In the lab, SiC (P3m1) shows a volume of 10.34 Å³/atom (diffraction). Within Vashishta (force field), 19H-carborundum is found to have a volume of 10.3 Å3/atom.
monoclinic LiAgF2 (space group No. 8) (-0.8% axial strain in the [100] direction) was studied in PET-MAD-S 1.6 (machine-learned potential), where its strain-induced change in total energy equals 0.133 meV per atom and its uniaxial normal stress (compression negative) equals -0.452 GPa.
rhombohedral V2CSi (space group No. 166) was studied in GGA-PBEsol, where its volume equals 11.3 Å3/atom.
Within GGA-PBEsol, CdZn4SSe4 (space group Imm2) is found to have an E_form of -0.66 eV atom⁻¹.
Within r²SCAN+rVV10, monoclinic Pb4S2SeTe (space group No. 6) is found to have an average distance from the Pb site to its first coordination shell of 2.952 Å.
tetragonal KLiH2Se2 (space group No. 115) was studied in RPBE+D3, where its harmonic mean of the directional hole effective masses equals 1.038 m_e.
Within SevenNet-l3i5 (machine-learned potential), NaCuH2O2 (space group Pm) (remark: without LO-TO splitting) is found to have a top zone-centre optical mode of 3651 cm⁻¹.
Within GGA-PBEsol, orthorhombic NbWO4 (space group No. 65) is found to have a volume of 11.3 Å3/atom.
monoclinic BeCd2ZnSe4 (space group No. 6) (biaxial ε_∥ = +1.5%, (100) plane) was studied in mBJ, where its effective mass of electrons equals 0.20 m_e.
Within PBE+U, monoclinic Sr4V2BiO9 (space group No. 8) is found to have a calculated gap between occupied and unoccupied bands at the sampled k-points (may overestimate the band gap, reported as 0 below 0.1 eV) of 0.00 eV.
Within PBE+U, NaFeSnO4 (space group Pmc21) is found to have a lattice parameter along the a axis of 3.115 Å, a b-axis length of 11.13 Å and a unit cell dimension c of 9.462 Å.
monoclinic MoCrO5S (space group No. 6) (biaxial ε_∥ = -0.5%, (001) plane) was studied in HSEsol, where its calculated lowest direct bandgap equals 2.212 eV.
Within GGA-PBEsol, orthorhombic Hg4S2SeTe (space group No. 47) is found to have a density of states N(E) averaged over approximately E_F ± 0.2 eV of 0.432 states/eV per atom.
orthorhombic MgSnTa2O8 (space group No. 38) was studied in SevenNet-l3i5 (machine-learned potential) (remark: without LO-TO splitting), where its top zone-centre optical mode equals 856 cm⁻¹.
When BiPd (Cmc21) is measured, the volume is 20.90 Å³/atom (diffraction). Within GGA-PBE, β-BiPd is found to have a volume of 21.9 Å3/atom.
In experiments on RbF (Fm-3m), the volume is 22.43 Å³/atom (diffraction). rocksalt rubidium fluoride was studied in SCAN, where its volume equals 22.1 Å3/atom.
KScTi2O6 (space group Amm2) was studied in r²SCAN, where its effective mass of electrons equals 4.67 m_e.
Within GGA-PBE, trigonal Ta2TiC3 (space group No. 164) (-2.4% axial strain in the [0001] direction) is found to have a density of states N(E) averaged over approximately E_F ± 0.2 eV of 0.313 states/eV per atom, a strain-induced change in total energy of 9.227 meV per atom and a uniaxial normal stress (compression negative) of -11.16 GPa.
Within vdW-DF, orthorhombic Be2SnSiN4 (space group No. 39) is found to have an effective mass of electrons of 0.41 m_e.
Experiment gives unstrained CuCl (F-43m) a hole mass of 2 m_e (experimental value from a literature table). wurtzite copper monochloride (space group No. 186) (+1.6% axial strain in the [1-100] direction) was studied in RPBE, where its harmonic mean of the directional hole effective masses equals 1.070 m_e, its strain-induced change in total energy equals 0.413 meV per atom and its uniaxial normal stress (compression negative) equals 0.469 GPa.
Within r²SCAN, rhombohedral ZrTiNb2N4 (space group No. 160) (biaxial ε_∥ = +2%, (0001) plane) is found to have a density of states N(E) averaged over approximately E_F ± 0.2 eV of 0.398 states/eV per atom and an average in-plane normal stress (+ tensile, − compressive) of 8.957 GPa.
Within r²SCAN, tetragonal MgLaScO4 (space group No. 107) is found to have a lattice parameter along the a axis of 3.809 Å, a unit cell dimension c of 11.83 Å, a ρ_calc of 5.265 g/cm^3 and a mean NN distance of 1.981 Å.
WCoSi (space group Amm2) (-0.8% uniaxial strain along [010]) was studied in rSCAN, where its density of states N(E) averaged over approximately E_F ± 0.4 eV equals 0.546 states/eV per atom.
Ga8P5As3 (space group Pm) was studied in r²SCAN+rVV10, where its calculated E_gap equals 1.27 eV.
WMoS2Te2 (space group P-6m2) (+0.8% biaxial strain in the (10-10) plane) was studied in DFT-LDA, where its strain-induced change in total energy equals 0.717 meV per atom and its average in-plane normal stress (+ tensile, − compressive) equals 0.931 GPa.
tetragonal strontium aluminum niobate (Sr2AlNbO6) (space group No. 123) was studied in MACE-MPA-0 (machine-learned potential) (remark: without LO-TO splitting), where its top zone-centre optical mode equals 695 cm⁻¹.
Within HSEsol, monoclinic ZrMo2SnS8 (space group No. 3) is found to have a calculated E_gap of 0.00 eV.
In experiments on Mo (Im-3m), the volume is 15.59 Å³/atom (diffraction). body-centered cubic molybdenum was studied in PW91, where its volume equals 15.8 Å3/atom.
When unstrained GaP (F-43m) is measured, the smallest direct gap is 2.78 eV (298 K, at zone centre). Within GW (G₀W₀@PBE), 3C-gallium monophosphide (biaxial ε_∥ = -1.2%, (001) plane) is found to have a calculated lowest direct bandgap of 2.413 eV.
Mo2SSe3 (space group P-3m1) was studied in PBE+D3(BJ) (remark: without LO-TO splitting), where its top zone-centre optical mode equals 433 cm⁻¹.
Within GGA-PBE, monoclinic Nb3VB4 (space group No. 6) is found to have a ρ_calc of 7.081 g/cm^3, a mean NN distance of 2.106 Å, a lattice parameter along the a axis of 4.618 Å, a b-axis length of 3.128 Å, a unit cell dimension c of 6.054 Å and a ∠(a, c) of the conventional cell of 90.78 deg.
rhombohedral In6GaN7 (space group No. 160) was studied in SevenNet-0 (machine-learned potential) (remark: without LO-TO splitting), where its top zone-centre optical mode equals 571 cm⁻¹.